First-principles data

Formula, Space group, expt., Theory, Remark, Result
ZrSiC2, R3m, -, DFT-PBEsol, doubtful: the cell is unstable against strain in DFT, elastic constant C11 282.7 GPa; elastic constant C12 93.08 GPa; elastic constant C13 96.57 GPa; elastic constant C33 362.6 GPa; elastic constant C44 -18.32 GPa
AuInTe₂, P3m1, -, MACE-MPA-0 (machine-learned potential), -, elastic constant C11 68.50 GPa; elastic constant C12 44.10 GPa; elastic constant C13 9.95 GPa; elastic constant C33 30.49 GPa; elastic constant C44 -1.43 GPa
nickel, Im-3m, "Ni (Fm-3m): ordered moment 0.62 μB (for Ni, neutron scattering)", DFT-PBEsol, -, elastic constant C11 167.6 GPa; elastic constant C12 246.0 GPa; elastic constant C44 172.3 GPa; largest spin moment on one atom 0.541 μB
beta-Sn3N4, P63/m, -, PET-OMAD-S (machine-learned potential), -, elastic constant C11 152.2 GPa; elastic constant C12 108.5 GPa; elastic constant C13 68.73 GPa; elastic constant C33 238.1 GPa; elastic constant C44 -14.97 GPa
HfZr₂TiO₈, I-4, -, MACE-MPA-0+D3(BJ) (machine-learned potential), doubtful: the cell is unstable against strain in DFT, elastic constant C11 393.2 GPa; elastic constant C12 161.8 GPa; elastic constant C13 94.23 GPa; elastic constant C33 299.9 GPa; elastic constant C44 2.76 GPa
Na₂SrGeS₄, I-42m, -, DFT-PBEsol, doubtful: the cell is unstable against strain in DFT, elastic constant C11 66.38 GPa; elastic constant C12 12.88 GPa; elastic constant C13 19.03 GPa; elastic constant C33 60.76 GPa; elastic constant C44 9.79 GPa
lanthanum lutetium oxide, P3m1, -, MACE-MPA-0 (machine-learned potential), doubtful: the cell is unstable against strain in DFT, elastic constant C11 169.3 GPa; elastic constant C12 150.1 GPa; elastic constant C13 74.74 GPa; elastic constant C33 147.1 GPa; elastic constant C44 49.56 GPa